{"compound": "Zr-Nb-Cu compound ZrNbCu2", "space_group": "Amm2, orthorhombic", "method": "DFT (PBE)", "calculated Eg [eV]": 0.00}
{"compound": "B3AlN2As2", "space_group": "P3m1, trigonal", "method": "GFN1-xTB (tight binding)", "calculated Eg [eV]": 0.00}
{"compound": "cubic HgTe", "space_group": "F-43m, cubic", "method": "PBEsol0", "calculated Eg [eV]": 0.50, "measured": "band gap 0.0 eV (300 K)"}
{"compound": "β-Ga2O3", "space_group": "C2/m", "method": "PBE+D3", "calculated Eg [eV]": 2.19, "measured": "band gap 4.56 eV (monoclinic beta, ceramic, UV-vis absorption)"}
{"compound": "KCrF3", "space_group": "C2/m", "method": "DFT (PBE)", "calculated Eg [eV]": 0.23}
{"compound": "lanthanum silicide (La5Si3)", "space_group": "I4/mcm, tetragonal", "system": "+3.6% [100]/[001] shear strain", "method": "AM05", "calculated Eg [eV]": 0.00, "measured": "unstrained La5Si3 (I4/mcm): band gap 0 eV (a metal, no gap)"}
{"compound": "barium strontium titanium oxide (Ba2SrTi3O9)", "space_group": "Cmmm, orthorhombic", "system": "+3% (001) biaxial strain", "method": "DFT (PBE)", "calculated Eg [eV]": 1.64}
{"compound": "copper nickel iron sulfide (CuNi4FeS8)", "space_group": "F-43m, cubic", "system": "fixed CuCr4FeS8 cell", "method": "DFT (LDA)", "calculated Eg [eV]": 0.00}
{"compound": "iron nickel oxide (Fe5NiO8)", "space_group": "R-3m, rhombohedral", "system": "+0.75% (10-10) biaxial strain", "method": "DFT (PBE)", "remark": "not the ground state; doubtful", "calculated Eg [eV]": 0.00}
{"compound": "zirconium molybdenum silicide (ZrMoSi4)", "space_group": "P2, monoclinic", "system": "-0.8% (010) biaxial strain", "method": "DFT (PBEsol)", "calculated Eg [eV]": 0.00}
{"compound": "ZnMgSi2N4", "space_group": "Pc, monoclinic", "system": "+2.4% [010] uniaxial strain, lateral dimensions fixed", "method": "hybrid DFT (HSE06)", "calculated Eg [eV]": 4.77}
{"compound": "SnSiC2", "space_group": "P-4m2, tetragonal", "method": "PBE+SOC", "calculated Eg [eV]": 1.08}
{"compound": "W4S3Se5", "space_group": "Cm", "method": "DFT (LDA)", "calculated Eg [eV]": 0.77}
{"compound": "elpasolite (AlNaK2F6)", "system": "-2.25% (111) biaxial strain", "method": "HSE06@PBE", "calculated Eg [eV]": 9.58}
{"compound": "cubic HfSrO3", "system": "pressure: 3 GPa", "method": "PBE0@PBE", "calculated Eg [eV]": 6.26, "measured": "HfSrO3 (cubic perovskite, Pm-3m) at ambient pressure: band gap 6.1 eV"}
{"compound": "rutile HfO2", "space_group": "P42/mnm, tetragonal", "method": "HSE06@PBE", "calculated Eg [eV]": 5.74, "measured": "HfO2 (phase not stated): band gap 5.9 eV"}
{"compound": "LaMgSi", "space_group": "I41md", "system": "on the lattice of LaAlSi", "method": "LAK", "calculated Eg [eV]": 0.00}
{"compound": "6H-ZnS", "system": "starting from P63mc structure 2", "method": "PBE0@PBE", "calculated Eg [eV]": 3.93, "measured": "band gap 3.84 eV (6H)"}
{"compound": "cobalt palladium nickel silicide (CoPd3Ni2Si3)", "space_group": "I-4m2, tetragonal", "method": "AM05", "calculated Eg [eV]": 0.00}
{"compound": "MoZrCN", "space_group": "P3m1, trigonal", "method": "rev-vdW-DF2", "calculated Eg [eV]": 0.00}
{"compound": "HfSiO4", "space_group": "Cmmm", "method": "PBE0", "calculated Eg [eV]": 4.25, "measured": "HfSiO4 (amorphous): band gap 6.0 eV"}
{"compound": "Sr2H2ClBr", "space_group": "P4mm, tetragonal", "method": "GW (G₀W₀@LDA)", "calculated Eg [eV]": 5.93}
{"compound": "calcium fluoride (CaF2)", "space_group": "Fm-3m, cubic", "system": "+1% [001] uniaxial strain, lateral dimensions fixed", "method": "PBE0@PBE", "calculated Eg [eV]": 9.92, "measured": "unstrained CaF2 (fluorite, Fm-3m): band gap 12.0 eV"}
{"compound": "tetragonal BiOCl", "system": "pressure: 2 GPa", "method": "GW (G₀W₀@PBEsol)", "calculated Eg [eV]": 3.63, "measured": "BiOCl (P4/nmm) at ambient pressure: band gap 3.22 eV"}